First-principles data

- AgCdI3 (space group C2/m): SevenNet-0+D3(BJ) (machine-learned potential) (remark: without LO-TO splitting) top optical phonon 147 cm⁻¹
- ZrN (zirconium nitride) (space group P6̄2m): DFT-PBEsol lowest optical phonon at the zone centre (negative if imaginary) 144.1 cm⁻¹
- gamma-InSe, +4.5% shear strain between [1-100] and [0001]: rVV10 lowest optical phonon at the zone centre (negative if imaginary) 35.82 cm⁻¹
- Ga₃N₂As (space group P6₃mc): DFT-r2SCAN volume 14.7 Å³ per atom
- ZrSi₅N₈ (space group F4̄3m): PBE0 volume 9.1 Å³ per atom
- Ta2InC (space group R3m), on the lattice of Hf2InC: DFT-PBEsol (remark: without LO-TO splitting) top optical phonon 587 cm⁻¹
- Sr₂TiO₄ (strontium titanium oxide) (space group Pbam): DFT (LDA) hole mass (harmonic mean over directions) 1.134 m_e
- CuGaSTe (space group I212121): PBEsol+D3 calculated band gap 0.42 eV
- K₃H₂F (space group P3̄m1): DFT-HSE06 calculated band gap 4.66 eV
- NiAl₄Ga intermetallic (space group P4/mmm): LAK energy of formation -0.21 eV per atom
- AuRh₃ intermetallic (space group P6̄m2), on the lattice of IrRh3: rSCAN density of states within about 0.2 eV of the Fermi level 1.532 states/eV per atom, mean Fermi velocity 3.146 10⁵ m/s
- Pb4SSeTe2 (space group P3m1), on the lattice of Hg4SSeTe2: DFT-HSE06 calculated band gap 0.42 eV
- TaTi₂Ru intermetallic (space group P4/mmm), on the lattice of ZrTi2Ru: rev-vdW-DF2 density of states within about 0.2 eV of the Fermi level 0.937 states/eV per atom, mean Fermi velocity 3.569 10⁵ m/s
- Nb₂AlSb₃ (niobium aluminum antimonide) (space group P4̄m2): TASK calculated band gap 0.00 eV
- Hf₂ZrInC (hafnium zirconium indium carbide) (space group P4/mmm), on the lattice of Hf2TiInC: SCAN density of states within about 0.2 eV of the Fermi level 0.478 states/eV per atom
- MgNiO₂ (magnesium nickel oxide) (space group Pmmm), -4.5% uniaxial strain along [001]: DD-RSH-CAM largest spin moment on one atom 1.801 μB
- NiInSn intermetallic (space group Ima2): DFT-HSE06 lowest optical phonon at the zone centre (negative if imaginary) 92.00 cm⁻¹
- AgInGeSe4 (space group I-4), +1% uniaxial strain along [001]: MACE-MPA-0 (machine-learned potential) energy relative to the unstrained cell 0.242 meV/atom, uniaxial stress, positive in tension 0.289 GPa
- Sc₄As₃S (space group Cmmm), +2% biaxial strain in the (001) plane: DFT-r2SCAN (remark: without LO-TO splitting) top optical phonon 278 cm⁻¹
- LaCo₅Al₂ intermetallic (space group I4/mmm): PET-OMat-S (machine-learned potential) elastic constant C44 42.33 GPa, Poisson's ratio (Hill average) 0.329, longitudinal speed of sound in a polycrystal 4.767 km/s, transverse speed of sound in a polycrystal 2.408 km/s, elastic Debye temperature 337.9 K
- ordered Mo₀.₅W₀.₅GeSi (space group C2/m): DFT-r2SCAN density 9.377 g/cm³, mean distance to the nearest neighbour 2.624 Å, lattice constant a 8.637 Å, lattice constant b 3.263 Å, lattice constant c 6.534 Å, β of the conventional cell 112.2 °
- Li₂CN₂ (space group R3̄m): MS0 volume 10.3 Å³ per atom [experiment: Li2CN2 (I4/mmm): volume 11.78 Å³/atom (diffraction)]
- CaGaAlSe2S2 (space group P21), +1.6% biaxial strain in the (010) plane, other dimensions held: DFT-HSE06 calculated smallest direct gap 2.362 eV
- Ta₂NbC₃ (tantalum niobium carbide) (space group P4/nmm): WC energy of formation -0.71 eV per atom
- zinc-blende BeTe: DFT-HSE06 calculated band gap 2.72 eV [experiment: band gap 2.8 eV (zinc blende, 300 K, indirect, optical reflection)]
- RbCO₃ (space group R3̄c), -1.2% biaxial strain in the (11-20) plane: DFT-r2SCAN energy relative to the unstrained cell 0.363 meV/atom, mean in-plane stress, positive in tension -0.254 GPa
- W3VCN (space group Imm2): DFT-PBEsol bulk modulus 325 GPa
- Sc2FeRuIn2 (space group Amm2), +1.2% uniaxial strain along [100]: DFT-r2SCAN volume 17.8 Å³ per atom
- PbGe₈Si₃ (space group P3m1), at 2 GPa: r2SCAN50 calculated band gap 1.71 eV
- Ce2O2S (space group P-3m1), on the lattice of Sm2O2S: mTASK calculated band gap 0.00 eV
- MgTiPtIr intermetallic (space group F4̄3m): BLYP (remark: doubtful: it includes the strain energy of another functional's geometry) energy of formation -0.86 eV per atom
- TiNiGe (titanium nickel germanide) (space group Pnma), -1% uniaxial strain along [010]: MACE-MPA-0 (machine-learned potential) lowest optical phonon at the zone centre (negative if imaginary) 86.89 cm⁻¹